[hybrid DFT (HSE06)] monoclinic La2Ir2RhHg [C2/m, No. 12]: V/N = 20.0 A^3/atom
[PET-OMat-S (machine-learned potential)] RhCo3Ag2 [P1]: V/N = 13.9 A^3/atom
[MACE-MPA-0 (machine-learned potential)] monoclinic Ti4CoNiAl5 [Pm, No. 6]: V/N = 15.1 A^3/atom
[EAM (force field)] monoclinic Ag6Al [C2/m, No. 12]: V/N = 17.0 A^3/atom
[DFT (r2SCAN)] tetragonal V2FeNi3Zn6 [I4mm, No. 107] (remark: doubtful): V/N = 12.6 A^3/atom
[PET-OMat-S (machine-learned potential)] tetragonal SmTiGe [I4/mmm, No. 139]: V/N = 22.1 A^3/atom [experiment: volume = 21.49 Å³/atom (diffraction)]
[r²SCAN+D3(BJ)] ZrSeTe [P63mc]: V/N = 28.9 A^3/atom
[PET-MAD-S 1.6 (machine-learned potential)] monoclinic ZrTi5C6 [C2/m, No. 12]: V/N = 10.7 A^3/atom
[hybrid DFT (HSE06)] trigonal Cs3F2Cl [P-3m1, No. 164]: V/N = 32.4 A^3/atom
[SG4] Zn2Al3InSi2N8 [C2]: V/N = 10.8 A^3/atom
[DFT (r2SCAN)] chalcopyrite-ordered Ga2AsSb: V/N = 25.6 A^3/atom
[rev-vdW-DF2] VRe2O8 [P-3m1] (remark: doubtful): V/N = 15.2 A^3/atom
[DFT (r2SCAN)] rhombohedral W7Co6 [R-3m, No. 166]: V/N = 13.0 A^3/atom
[rVV10] monoclinic Mo3S5Te [Cm, No. 8]: V/N = 20.0 A^3/atom
[EAM (force field)] tetragonal Pd5Au [P4/mmm, No. 123]: V/N = 15.1 A^3/atom
[DFT (PBEsol)] tetragonal SrZn2AlSi [I4mm, No. 107]: V/N = 19.3 A^3/atom